Computed values

Calculations on Be<sub>13</sub>Si<sub>3</sub>B<sub>6</sub>C<sub>2</sub> (P-4m2) with DFT-r2SCAN yield a cell volume per atom of 8.1 A^3/atom.

Calculations on In<sub>2</sub>SbTe<sub>5</sub> (C2/m) with r2SCAN+rVV10 yield a cell volume per atom of 37.0 A^3/atom.

With r2SCAN+rVV10, we obtain for Cu<sub>2</sub>BeGeSe<sub>4</sub> (Pmn2<sub>1</sub>) a cell volume per atom of 20.0 A^3/atom.

With r2SCAN+U, we obtain for FeScTaO<sub>5</sub> (P2<sub>1</sub>/c) a cell volume per atom of 11.7 A^3/atom.

With r2SCAN+U, we obtain for MgO (Fm-3m) a cell volume per atom of 9.3 A^3/atom. As measured, it has a volume of 9.34 Å³/atom (diffraction).

With r2SCAN+rVV10, we obtain for LaVS4 (P1) a cell volume per atom of 20.7 A^3/atom.

With DFT-r2SCAN, we obtain for Pd<sub>3</sub>Te (I-4) a cell volume per atom of 17.4 A^3/atom.

Calculations on Y<sub>2</sub>Rh<sub>5</sub>AlB<sub>2</sub> (P4/mbm) with DFT-r2SCAN yield a cell volume per atom of 14.1 A^3/atom.

With r2SCAN+rVV10, we obtain for YBiSnO<sub>6</sub> (P321) a cell volume per atom of 13.4 A^3/atom.

Calculations on Nb<sub>3</sub>Te<sub>4</sub> (P6<sub>3</sub>/m) with r2SCAN+rVV10 yield a cell volume per atom of 26.0 A^3/atom. When Nb3Te4 (P63/m) is measured, the volume is 25.69 Å³/atom (diffraction).

Calculations on V<sub>6</sub>SiO<sub>8</sub> (P6<sub>3</sub>mc) with DFT-HSE06 yield a cell volume per atom of 10.0 A^3/atom.

Calculations on Mn<sub>3</sub>Si (Fm-3m) (treated as non-magnetic) with DFT-r2SCAN yield a cell volume per atom of 10.5 A^3/atom. In the lab, Mn3Si (Fm-3m) shows a volume of 11.71 Å³/atom (diffraction).